Compound & Symmetry & System & Theory & Remark & Result & experiment \\
\hline
AuAg$_2$Bi$_2$ & Cmce, No. 64 & biaxially strained by +1.2% in the (100) plane & RPBE & doubtful & density of states within about 0.2 eV of the Fermi level 0.427 states/eV per atom & - \\
Ta$_2$C & R-3m, No. 166 & - & PBE & - & lowest optical phonon at the zone centre (negative if imaginary) 130.3 cm⁻¹ & - \\
SrFe2P4O14 & P-1 & spins ferromagnetic & r²SCAN & - & net magnetic moment 0.5 μB/atom & - \\
YInGa$_2$N$_4$ & P2/m, No. 10 & - & PBEsol & - & volume 11 Å³/atom & - \\
layered perovskite Sr2RuO4 & I4/mmm & -2.4% biaxial strain in the (001) plane & LAK & - & density of states within about 0.2 eV of the Fermi level 0.426 states/eV per atom & - \\
ordered ScIn$_{0.5}$Al$_{0.5}$O$_3$ & R3, No. 146 & P = 2 GPa & HSE03 & - & calculated smallest direct gap 5.422 eV & - \\
wurtzite Si$_{0.5}$Ge$_{0.5}$ & P6$_3$mc, No. 186 & - & Tersoff (force field) & - & energy relative to the Pmma structure 1.29 meV/atom & - \\
EuZn$_2$Ge$_2$ & P4/nmm, No. 129 & biaxially strained by +1.5% in the (110) plane & PBEsol & - & calculated band gap 0.0 eV & - \\
TiTaVN3 & Imm2 & - & AM05 & - & formation energy -1.5 eV/atom & - \\
ordered MgS$_{0.5}$Se$_{0.5}$ & R-3m, No. 166 & biaxially strained by -2.4% in the (11-20) plane & PBEsol & without LO-TO splitting & highest zone-center phonon frequency 355 cm-1 & - \\
ordered MgS$_{0.8}$Te$_{0.2}$ & I-4m2, No. 119 & - & PBEsol & - & mean electron effective mass 0.26 m_e & - \\
TiO$_2$ & P4$_2$/nmc, No. 137 & - & r²SCAN & - & calculated band gap 2.9 eV & TiO2 (anatase, I41/amd): band gap = 3.2 eV \\
Mn$_2$Cu$_3$Ni$_3$ & P-4m2, No. 115 & - & LDA & - & volume 11 Å³/atom & - \\
LiInOTe & Pmm2, No. 25 & biaxially strained by -1.6% in the (001) plane & LDA & - & calculated band gap 0.0 eV & - \\
AuSbV$_2$O$_7$ & C2, No. 5 & - & mBJ & - & calculated smallest direct gap 1.987 eV & - \\
LaLuSc$_2$O$_6$ & P-3m1, No. 164 & - & LAK & - & calculated band gap 3.6 eV & - \\